Calculations on HgCdSBr [Cmmm, No. 65] with rVV10 yield a formation energy of -0.27 eV/atom. With vdW-DF3-opt2, we obtain for CsInCl3 [I4/m, No. 87] a formation energy of -1.66 eV/atom. Calculations on Cs2Hg3S4 [Ibam, No. 72] with B3LYP yield a formation energy of -0.62 eV/atom. With r2SCAN+D3, we obtain for Pd2ZrGa [Fm-3m] a formation energy of -0.76 eV/atom. Calculations on dilead trioxide (Pb2O3) [P21/c, No. 14] with r2SCAN+D3 yield a formation energy of -1.13 eV/atom. In the lab, it shows a formation enthalpy of -1.019 eV/atom (298 K). With r2SCAN+rVV10, we obtain for Cd3As2 [I41/acd] a formation energy of -0.15 eV/atom. Experiment gives it a formation enthalpy of -10 kcal/mol (298 K). With BLYP, we obtain for CsYTe3O8 [R-3, No. 148] a formation energy of -1.70 eV/atom. Calculations on YNiGe3 [Cmmm, No. 65] with BEEF-vdW yield a formation energy of -0.53 eV/atom. With revPBE, we obtain for CsSbS2 [P21/c, No. 14] a formation energy of -0.72 eV/atom. With r2SCAN+D4, we obtain for PdIn [Pm-3m] a formation energy of -0.58 eV/atom. Measurements on it find a formation enthalpy of -122.8 kJ/mol (powder, 320 K, liquid-tin solution calorimetry). Calculations on antifluorite disodium selenide with B3LYP yield a formation energy of -1.31 eV/atom. In experiments on it, the formation enthalpy is -342 kJ/mol (298 K, thermochemical tables). Calculations on calcite-type zinc(II) carbonate with revPBE+D3 yield a formation energy of -1.35 eV/atom. Experimentally, it has a formation enthalpy of -812.78 kJ/mol, or -1.6848 eV/atom (smithsonite, 298 K). With r2SCAN+rVV10, we obtain for chalcopyrite silver selenogallate a formation energy of -0.52 eV/atom. When it is measured, the formation enthalpy is -239.4 kJ/mol (298 K, EMF). Calculations on PtSe2 [P-3m1] with optB88-vdW yield a formation energy of -0.38 eV/atom. With BLYP, we obtain for lanthanum magnesium titanate (La2MgTiO6) [P21/c, No. 14] a formation energy of -3.39 eV/atom. With PBE+D3, we obtain for KInSe2 [C2/c, No. 15] (remark: it relaxed far from the starting structure) a formation energy of -0.90 eV/atom.